First-principles data

crystal  symmetry  system  theory  result  measured
(010) orthorhombic Ta$_6$CN$_5$ surface  Amm2  9.1 Å film  PBE  density of states within about 0.2 eV of the Fermi energy 0.476 states/eV per atom  -
B1 potassium fluoride  -  -  r2SCAN+D3(BJ)-ATM  average volume per atom 18.5 Å3/atom  volume 19.11 Å³/atom (diffraction)